Computed values

Crystal, Symmetry, Case, Theory, Remark, CBM depth below vacuum [eV], experiment
stishovite (SiO₂), "P4₂/mnm, #136", "(001) slab, d_slab = 5.4 Å", DFT (PBEsol), -, 3.34, "SiO2 (amorphous): electron affinity 0.9 eV (300 K, approximate)"
beta-Ga2O3, C2/m, "(100) surface, 18.2 Å film", DFT (PBE), -, 5.05, "electron affinity 4 eV (single crystal, (100) face, photoemission spectroscopy)"
Ge5SiP6, -, sheet, SCAN, -, 3.85, -
Zr₂Pt₂SeS₇, -, isolated sheet, HSE06@PBE, doubtful, 5.00, -
ScInN2, R-3m, "(11-20) surface, 6.5 Å film", DFT-LDA, -, 4.63, -
monoclinic MgCd₂SeTe₂, "Cm, #8", "(010) slab, d_slab = 11.2 Å", DFT (PBEsol), -, 3.94, -
ZrO₂, -, "(100) thin film, film thickness ~9 Å", DFT (PBE), -, 2.16, -
Na5LiC6, Imm2, "(010) surface, 6.1 Å film", r2SCAN+D3(BJ)-ATM, -, 0.94, -
trigonal SrGaSiH, "P3m1, #156", "(11-20) slab, d_slab = 8.4 Å", rSCAN, -, 3.38, -
monoclinic CuAlI₄, "C2/m, #12", "isolated sheet, 2-layer-thick film", DFT (PBE), -, 3.88, -
hexagonal diamond Si, -, "(11-20) slab, H-terminated 3.8 Å slab", DFT (PBEsol), -, 2.65, -
InP, -, "(110) slab, d_slab = 10.5 Å", DFT-LDA, -, 4.47, "electron affinity 4.4 eV ((110) face, derived from the photoelectric threshold)"
tetragonal HfTiO₄, "I4₁/amd, #141", "(110) slab, d_slab = 4.8 Å", DFT (PBE), -, 4.47, -
Zn2SeTe, P3m1, "(11-20) surface, 4.2 Å film", HSE06@PBE, -, 2.80, -
rhombohedral CdZnO₂, "R3m, #160", "(11-20) slab, d_slab = 6.6 Å", DFT (PBEsol), -, 4.83, -
orthorhombic In₂Te₅, "Cmc2₁, #36", "isolated sheet, 2-layer-thick film", DFT-LDA, -, 4.23, -